When Cd_Zn in MgAgZn in P6̄m2 (on 1 of 12 sublattice sites) is calculated with r²SCAN, the lattice constant a is 4.544 Å, the lattice constant c is 2.923 Å, the mean distance from the doped site to its 11 nearest neighbours is 2.946 Å and the change in volume per atom is 1.153 %.
When Ru substituting for Si in 1T-SiTe2 in P-3m1 (1 in 9) is calculated with LDA, the density of states within about 0.4 eV of the Fermi level is 0.544 states/eV per atom.
We ran PET-MAD-S 1.6 (machine-learned potential) on FrRbK₂Cl₄ in P2/m and found that its energy of formation is -2.20 eV/atom.
We ran HSE06 on the Nb₃AsP₂ (100) surface in Fdd2 (7.1-Å-thick slab) (remark: doubtful) and found that its computed smallest direct gap is 0.560 eV.
We ran GGA-PBEsol on Ta₂W₄Mo in Cm and found that its bulk modulus is 284 GPa.
When a neutral In vacancy (site 2 of 7) in In7NAs6 in R3m (42-atom cell, from the pure elements) is calculated with MACE-MPA-0 (machine-learned potential), the defect formation energy is 1.28 eV.
When Ca₃Co₂O₆ in R3̄c is calculated with HSE06, the computed widest gap near the Fermi level is 2.288 eV, the computed gap between filled and empty levels is 2.288 eV and the largest spin moment on one atom is 3.091 μB. Measurements on it find an ordered moment of 5.1 μB (rhombohedral, single crystal, for Co, single-crystal magnetization). Measurements on Ca3Co2O6 (R-3c) find a band gap of 1.55 eV (film, 100 nm, optical absorption).
When Ge substituting for Si (next to 2 Ni) in HfPt2NiSi4 in Pm (1 in 16) is calculated with HSE06, the substitution energy is 0.38 eV.
When Pb_Mg in SrMgAu₅ in I4̄m2 (on 1 of 4 sublattice sites) is calculated with optB88-vdW (remark: doubtful: it includes the strain energy of another functional's geometry), the substitution energy is 1.51 eV.
When Cd_Au in Au₄Cu₄Ge in I4/mmm (on 1 of 12 sublattice sites) is calculated with r²SCAN+rVV10+SOC, the density of states within about 0.4 eV of the Fermi level is 0.287 states/eV per atom.
We ran r²SCAN on the (010) surface of Mg2C3 in C2/m (7.0 Å film) and found that its electron affinity is 2.24 eV.
We ran BLYP on P_S (site 5 of 5) in Pb₇S₅SeTe in Imm2 (20% P doping) and found that its computed widest gap near the Fermi level is 0.226 eV and its computed gap between filled and empty levels is 0.000 eV.
When the Sc₆GeS₅ (010) surface in C2/m (16.5-Å-thick slab) is calculated with HSE12s, the density of states within about 0.2 eV of the Fermi level is 0.408 states/eV per atom.
When Ta_Y in cubic Laves phase YCo₂ in Fd3̄m (on 1 of 8 sublattice sites) is calculated with GGA-PBEsol, the substitution energy is 0.44 eV.
We ran r²SCAN on a film, in (010) orientation, of Ca₂PbSnO₆ (≈12-Å-thick layer with the outermost O substituted by S, indices in the ordered crystal's lattice basis) and found that its ionization energy is 6.83 eV.
When the (100) surface of NbCu2 in I4/mmm (8.1 Å film) is calculated with HSE06 (remark: doubtful: it includes the strain energy of another functional's geometry), the surface energy is 2.06 J/m2.
We ran AM05 on Rh_Co (next to 8 Co and 4 Cu) in Co₃Ni₄Cu in P4mm (16.7% Rh doping) and found that its density of states within about 0.4 eV of the Fermi level is 1.259 states/eV per atom, its spin polarisation near the Fermi level is -56.15 %, its net spin moment of the cell is 13.51 μB and its largest spin moment on one atom is 1.674 μB.
When the Pb₂SnS₂Te (112̄0) surface in P3̄m1 (6.4-Å-thick slab) is calculated with LAK, the work function is 3.96 eV.
When Br substituting for Te in W2Mo2S7Te in Pm (1 in 4) is calculated with r²SCAN+D3(BJ), the substitution energy is 0.42 eV.
We ran TM on neutral Fe_Ir in NbFeIr₂ in P4/mmm (32-atom supercell, referenced to the pure elements) (remark: doubtful: it includes the strain energy of another functional's geometry) and found that its defect formation energy is 1.10 eV.
We ran PET-MAD-S 1.6 (machine-learned potential) on ZrTa8Nb2 in C2/m and found that its energy of formation is 0.03 eV/atom.
When Sn_Al in GaAl₂C in P6₃/mmc (on 1 of 36 sublattice sites) is calculated with r²SCAN-L (remark: doubtful: it includes the strain energy of another functional's geometry), the substitution energy is 1.80 eV.
We ran GGA-PBEsol on the Ta₄NbC₅ (001) surface in I4/m (8.9-Å-thick slab) (remark: doubtful) and found that its density of states within about 0.2 eV of the Fermi level is 0.314 states/eV per atom.
We ran sX-LDA on the Ba₂AuO₂I (112̄0) surface in R3̄m (4.3-Å-thick slab) and found that its ionization energy is 4.82 eV.
When Sb_Se (site 1 of 4) in Zn₃SSe₂ in Cm (on 1 of 12 sublattice sites) is calculated with MACE-MPA-0 (machine-learned potential), the substitution energy is 2.27 eV.
When Cd₃Hg₂Se₂Te₃ in Cm is calculated with SCAN+rVV10 (remark: doubtful: the gap is so narrow that the bands may be crossed or inverted), the computed smallest direct gap is 0.080 eV.
When the LiInSe₂ (101̄0) surface in R3̄m (7.9-Å-thick slab) is calculated with LDA (remark: doubtful: it includes the strain energy of another functional's geometry), the surface energy is 0.87 J/m2.
We ran LDA on neutral Vac_Te (3-fold site) in GeBiTe₃ in P1̄ (30-atom supercell, referenced to the pure elements) (remark: doubtful: it includes the strain energy of another functional's geometry) and found that its defect formation energy is 0.73 eV.
We ran r²SCAN on the VPt₂Pd₆ (100) surface in Fmmm (3.8-Å-thick slab) and found that its mean distance to the nearest neighbour is 2.509 Å, its distance between the film's outermost nuclei is 2.270 Å and its shortest distance between two atoms is 2.386 Å.
When Ag_Rh in VRh₂Ga in I4/mmm (on 1 of 16 sublattice sites) is calculated with r²SCAN+rVV10 (remark: doubtful), the net spin moment of the cell is 7.199 μB.
When the Pd₂Au (001) surface in C2/c (4.6-Å-thick slab) is calculated with PET-MAD-S 1.6 (machine-learned potential), the surface energy is 1.25 J/m2.
When the Ag₂CdSiS₄ (100) surface in I4̄2m (8.3-Å-thick slab) is calculated with LDA, the ionization energy is 5.87 eV.